Calculated properties

ScTa3Zr2 (space group P-62m, hexagonal) by SevenNet-l3i5 (machine-learned potential) (remark: without LO-TO splitting) → highest zone-center phonon frequency 214 cm⁻¹
chalcopyrite BCuS2, +2% biaxial strain in the (110) plane by DFT (PBEsol) → volume 14 Å³ per atom
Ag4F5Li (space group I4/m, tetragonal) by SevenNet-0+D3(BJ) (machine-learned potential) (remark: doubtful: the cell is unstable against strain in DFT) → elastic constant C44 15.00 GPa, Poisson's ratio (Hill average) 0.382, longitudinal speed of sound in a polycrystal 2.998 km/s, transverse speed of sound in a polycrystal 1.311 km/s, elastic Debye temperature 187.2 K
hexagonal GaP, at 0.5 GPa by DFT (PBEsol) → volume 20 Å³ per atom [measured: GaP (F-43m) at ambient pressure: volume 20.24 Å³/atom (diffraction)]
C3NbSiW (space group P3m1, trigonal), +1.6% biaxial strain in the (10-10) plane by DFT (r2SCAN) (remark: without LO-TO splitting) → highest zone-center phonon frequency 717 cm⁻¹
Cd3S2Te (space group C2, monoclinic) by hybrid DFT (HSE06) (remark: doubtful) → formation energy -0.6 eV per atom
Al2InP3 (space group Imm2, orthorhombic), +2.4% biaxial strain in the (001) plane by DFT (PBEsol) → volume 22 Å³ per atom
Pt2SSe5Ta (space group P3m1, trigonal), -1.6% biaxial strain in the (0001) plane by SCAN → density of states within about 0.2 eV of the Fermi level 0.223 states/eV per atom